Task: estimate the HSE06 result for TlHgSbTe3 in R-3m, rhombohedral.
Answer: calculated Eg^dir 0.97 eV

Q: What does HSE06 give for TlTaS3 in Pnma, orthorhombic?
A: The calculated Eg^dir is 1.12 eV.
Experiment gives it a band gap of 0.78 eV (chain structure of edge-sharing double octahedra, powder, optical measurement).

Q: What does r²SCAN give for CaCu5-type LaCu5?
A: The bulk modulus K is 108 GPa.

Task: estimate the HSE06 result for AuAlS2 in P3m1, trigonal.
Answer: formation energy from the elements -0.7 eV atom⁻¹

Q: What does derived from diffusion Monte Carlo on cohesion (with LDA's fixed nodes, against r²SCAN+rVV10) give for SbSeI in C2/m, monoclinic?
A: The cohesive-energy reduction from diffusion quantum Monte Carlo is 0.21 eV atom⁻¹.

Task: estimate the PBEsol, quasi-harmonic to first order result for LuPO4 in I41/a.
Answer: orientationally averaged linear TEC α at room temperature (GGA-PBEsol) 7.4 ppm/K, DFT-PBEsol average linear TEC in the range 300–1000 K 8.7 ppm/K and GGA-PBEsol mean Grüneisen coefficient at room temperature 1.43
Experiment gives LuPO4 (zircon, I41/amd) a linear thermal expansion coefficient of 6.44 10⁻⁶/K (298 to 1273 K, average over axes, high-temperature XRD).

Q: What does r²SCAN give for RuAsTe in P21/c, monoclinic?
A: The formation energy with respect to competing phases is -50 meV/atom.

Q: What does PBE give for Y2CoCu in Fm-3m, cubic?
A: The net spin moment is 0.1 μB per atom.

Task: estimate the r²SCAN result for Sr2HfReO6 in Pmc21, orthorhombic.
Answer: net spin moment 0.0 μB per atom

Task: estimate the r²SCAN result for Ag2TiIn in I4/mmm, tetragonal.
Answer: average volume per atom 18 Å3/atom

Q: What does r²SCAN give for Ti2CO in C2/m, monoclinic?
A: The formation energy from the elements is -1.9 eV atom⁻¹.

Task: estimate the r²SCAN+rVV10 result for RbTbS2 in R-3m.
Answer: average volume per atom 27 Å3/atom
As measured, it has a volume of 27.48 Å³/atom (293 K, diffraction).

Task: estimate the HSEsol result for LuCuS2 in R-3m, rhombohedral.
Answer: calculated Eg^dir 2.87 eV, ρ 7.00 g cm⁻³ and formation energy with respect to competing phases 134 meV/atom

Q: What does r²SCAN+U give for CrAs3O6 in Ima2, orthorhombic?
A: The maximum magnetic moment on an individual atom is 2.39 Bohr magnetons, the magnetization is 0.00 T and the magnetic energy difference ΔE = E_other − EFM (lowest-energy other order) is -84 meV per magnetic atom.

Q: What does r²SCAN give for the (110) surface of Heusler ScCu2In?
A: The E_vac − EF is 4.1 eV.

Q: What does r²SCAN give for AgTi2S4 in C2/c, monoclinic?
A: The formation energy from the elements is -1.3 eV atom⁻¹.

Q: What does HSE06 give for Cs3IO5 in Cmcm, orthorhombic?
A: The calculated energy band gap is 4.0 eV.

Q: What does r²SCAN give for NiAsP in P21, monoclinic?
A: The dissimilarity of the filled nickel d states to those of copper is 0.12 eV.

Task: estimate the r²SCAN result for KSbO3 in I213, cubic.
Answer: ρ 4.59 g cm⁻³, formation energy with respect to competing phases 131 meV/atom and E_coh 4.04 eV atom⁻¹

Task: estimate the r²SCAN+rVV10 result for KCuTe in P4/nmm, tetragonal.
Answer: formation energy from the elements -0.6 eV atom⁻¹

Q: What does HSE06+D3 give for HfSnSe2S in Pmn21?
A: The calculated energy band gap is 1.2 eV.

Task: estimate the r²SCAN result for Zr3OsC in P4/mmm, tetragonal.
Answer: net spin moment 0.0 μB per atom

Q: What does r²SCAN+rVV10 give for TlInS2-III in P63/mmc?
A: The bulk modulus K is 57 GPa.

Task: estimate the r²SCAN result for NaLi4Cl5 in C2/m.
Answer: ρ 2.12 g cm⁻³, formation energy with respect to competing phases 12 meV/atom and E_coh 3.45 eV atom⁻¹

Task: estimate the PBE result for HfIr2Zn in Fm-3m, cubic.
Answer: calculated energy band gap 0.0 eV

Task: estimate the r²SCAN+rVV10 result for Cu2ZnS2 in I-42d.
Answer: ρ 4.61 g cm⁻³ and E_coh 3.61 eV atom⁻¹

Task: estimate the r²SCAN result for CaRh4As3 in P4/mmm.
Answer: net spin moment 0.0 μB per atom

Q: What does r²SCAN give for W2Ge in I4/mcm, tetragonal?
A: The ρ is 15.97 g cm⁻³, the E_coh is 6.27 eV atom⁻¹ and the DOS at the Fermi level is 0.71 per eV per atom.

Task: estimate the r²SCAN+rVV10 result for Lu4TaNb3O16 in P2, monoclinic.
Answer: average volume per atom 12 Å3/atom

Task: estimate the r²SCAN result for Ba4MnOS4 in P4/nmm, tetragonal.
Answer: average volume per atom 28 Å3/atom

Task: estimate the r²SCAN result for Pb3TeO4I2 in Amm2, orthorhombic.
Answer: average volume per atom 23 Å3/atom

Task: estimate the PBE result for LaNi5P3 in Cmcm, orthorhombic.
Answer: formation energy from the elements -0.8 eV atom⁻¹